Cs2SnI6 in Fm-3m, (111) surface, ending in CsI3 over Sn, from the bulk band edges by DFT-HSE06 => E_vac − E_VBM 6.17 eV [measured: Cs2SnI6 (Fm-3m): ionisation energy = 5.94 eV (powder, 300 K, UPS)]